1. Al₂NP (R3m), -0.5% uniaxial strain parallel to [11-20]: PBE+D3(BJ) cell length c 17.37 Å, ρ 2.772 g/cm^3, nearest-neighbor distance averaged over all atoms 2.022 Å, shortest Al nearest-neighbour distance 1.899 Å, first-shell Al bond distance (max.) 2.057 Å, ⟨ε_⊥⟩ 0.153 %
2. MgHg₅Se₃Te₃ (P3m1): GGA-PBEsol (remark: doubtful) cell length c 21.82 Å
3. KO₃Br (R3m), +0.8% uniaxial strain parallel to [1-100]: GGA-PBE (remark: doubtful) cell length c 8.762 Å [lab value: unstrained KO3Br (R3m): a = 6.014, c = 8.156 Å]
4. Pt₃Cd₃Sn₂ (Pm): GGA-PBEsol (remark: doubtful) cell length c 6.221 Å, first-shell Pt bond distance (max.) 3.452 Å
5. D022-TiGa₃ (I4/mmm), (100)-plane biaxial strain: -0.8%: GGA-PBEsol cell length c 8.602 Å, ρ 7.099 g/cm^3, nearest-neighbor distance averaged over all atoms 2.644 Å, shortest Ga nearest-neighbour distance 2.644 Å, first-shell Ga bond distance (max.) 2.858 Å [lab value: unstrained TiGa3 (D022, I4/mmm): a = 3.789, c = 8.734 Å]
6. Ti₂CoCu (P4/mmm), (100)-plane biaxial strain: +1%: GGA-PBEsol cell length c 6.286 Å, ρ 6.789 g/cm^3, nearest-neighbor distance averaged over all atoms 2.568 Å, shortest Cu nearest-neighbour distance 2.642 Å, first-shell Cu bond distance (max.) 3.143 Å, relative change in the (100) interplanar spacing -1.580 %
7. MnFe₃ (R-3m), (11-20)-plane biaxial strain: +1%: GGA-PBEsol cell length c 2.424 Å, ρ 8.390 g/cm^3, nearest-neighbor distance averaged over all atoms 2.419 Å, shortest Mn nearest-neighbour distance 2.419 Å, first-shell Mn bond distance (max.) 2.447 Å, relative change in the (11-20) interplanar spacing -0.743 %
8. 6H-SiC (P6₃mc), (10-10)-plane biaxial strain: -1%: GGA-PBE cell length c 15.03 Å, ρ 3.229 g/cm^3, nearest-neighbor distance averaged over all atoms 1.882 Å, shortest C nearest-neighbour distance 1.882 Å, first-shell C bond distance (max.) 1.892 Å, relative change in the (10-10) interplanar spacing 0.334 % [lab value: unstrained SiC (α (6H), P63mc): density 3.2 g/cm³; unstrained SiC (α, 6H, P63mc): a = 3.073, c = 15.07 Å]
9. TaNbCN (P4/mmm), (100)-plane biaxial strain: +2.4%: r²SCAN cell length c 4.564 Å, ρ 11.03 g/cm^3, nearest-neighbor distance averaged over all atoms 2.224 Å, shortest N nearest-neighbour distance 2.224 Å, first-shell N bond distance (max.) 2.282 Å, relative change in the (100) interplanar spacing -1.637 %
10. GeSi₆C₇ (R3m), +0.5% uniaxial strain parallel to [11-20]: GGA-PBE cell length c 53.54 Å, ρ 3.580 g/cm^3, nearest-neighbor distance averaged over all atoms 1.902 Å, shortest C nearest-neighbour distance 1.883 Å, first-shell C bond distance (max.) 2.004 Å, ⟨ε_⊥⟩ -0.073 %
11. Hf5TiN6 (P4/mmm), +2% uniaxial strain along [100]: GGA-PBEsol cell length c 13.36 Å, ρ 12.72 g/cm^3, nearest-neighbor distance averaged over all atoms 2.198 Å, shortest Hf nearest-neighbour distance 2.135 Å, first-shell Hf bond distance (max.) 2.282 Å, ⟨ε_⊥⟩ -0.562 %
12. BaTe₃ (P-42₁m), +1.2% uniaxial strain parallel to [100]: GGA-PBEsol cell length c 4.245 Å, ρ 6.451 g/cm^3, nearest-neighbor distance averaged over all atoms 3.141 Å, first-shell Te bond distance (max.) 3.066 Å, ⟨ε_⊥⟩ -0.399 % [lab value: unstrained BaTe3 (P-421m): a = 7.915, c = 4.43 Å]
13. SnSi₆C₇ (R3m), -3% uniaxial strain parallel to [1-100]: GGA-PBEsol cell length c 54.45 Å, ρ 4.048 g/cm^3, nearest-neighbor distance averaged over all atoms 1.890 Å, shortest C nearest-neighbour distance 1.839 Å, first-shell C bond distance (max.) 2.036 Å, ⟨ε_⊥⟩ 0.522 %
14. CsInPb₂F₆ (R3): GGA-PBE (remark: doubtful) cell length c 16.11 Å
15. Zr₆NiTe₂ (P-62m), (10-10)-plane biaxial strain: -2.4%: LDA cell length c 3.548 Å, ρ 8.098 g/cm^3, nearest-neighbor distance averaged over all atoms 2.736 Å, shortest Ni nearest-neighbour distance 2.528 Å, first-shell Ni bond distance (max.) 2.556 Å, relative change in the (10-10) interplanar spacing 2.030 %
16. LaScBiAlO₆ (R3), -3.6% uniaxial strain parallel to [1-100]: GGA-PBE cell length c 14.02 Å, ρ 6.487 g/cm^3, nearest-neighbor distance averaged over all atoms 2.028 Å, shortest Sc nearest-neighbour distance 2.062 Å, first-shell Sc bond distance (max.) 2.242 Å, ⟨ε_⊥⟩ 1.149 %
17. ordered Sn₀.₂Si₀.₈C (I-4m2), (100)-plane biaxial strain: +1.5%: GGA-PBEsol cell length c 22.89 Å, ρ 4.161 g/cm^3, nearest-neighbor distance averaged over all atoms 1.934 Å, shortest Sn nearest-neighbour distance 2.133 Å, first-shell Sn bond distance (max.) 2.140 Å, relative change in the (100) interplanar spacing -0.484 %
18. BaMnSb2 (I4/mmm), +1.2% biaxial strain in the (100) plane: GGA-PBEsol cell length c 24.29 Å, ρ 6.200 g/cm^3, nearest-neighbor distance averaged over all atoms 3.000 Å, shortest Mn nearest-neighbour distance 2.688 Å, first-shell Mn bond distance (max.) 2.698 Å, relative change in the (100) interplanar spacing -0.907 % [lab value: unstrained BaMnSb2 (D023, I4/mmm): a = 4.53, c = 24.34 Å]
19. alpha-V₂O₅ (Pmmn), 0.5 GPa: PBE+D3(BJ) (remark: doubtful) cell length c 4.304 Å [lab value: V2O5 (Pmmn): a = 11.51, c = 4.37 Å (single crystal, on the paper's own axes)]
20. ordered In₁.₅Ga₀.₅O₃ (R3), (11-20)-plane biaxial strain: +1.2%: GGA-PBEsol cell length c 14.39 Å, ρ 7.021 g/cm^3, nearest-neighbor distance averaged over all atoms 2.052 Å, shortest In nearest-neighbour distance 2.109 Å, first-shell In bond distance (max.) 2.304 Å, relative change in the (11-20) interplanar spacing -1.082 %
21. β1-NiZn, -1.5% uniaxial strain parallel to [100]: GGA-PBEsol cell length c 3.275 Å, ρ 8.994 g/cm^3, nearest-neighbor distance averaged over all atoms 2.486 Å, shortest Ni nearest-neighbour distance 2.486 Å, first-shell Ni bond distance (max.) 2.661 Å, ⟨ε_⊥⟩ 0.573 % [lab value: unstrained NiZn (L1_0, P4/mmm): a = 2.73, c = 3.19 Å]
22. CaMoS₂Cl (I-4m2), +3% uniaxial strain parallel to [100]: LDA cell length c 15.47 Å, ρ 3.396 g/cm^3, nearest-neighbor distance averaged over all atoms 2.439 Å, shortest S nearest-neighbour distance 2.257 Å, first-shell S bond distance (max.) 2.274 Å, ⟨ε_⊥⟩ -0.868 %
23. BSb (P63/mmc): rev-vdW-DF2 (remark: doubtful) cell length c 7.778 Å
24. Ta3Ru2 (P4/mmm), -1% biaxial strain in the (100) plane: GGA-PBEsol cell length c 15.52 Å, ρ 15.56 g/cm^3, nearest-neighbor distance averaged over all atoms 2.736 Å, shortest Ru nearest-neighbour distance 2.714 Å, first-shell Ru bond distance (max.) 3.248 Å, relative change in the (100) interplanar spacing 1.994 %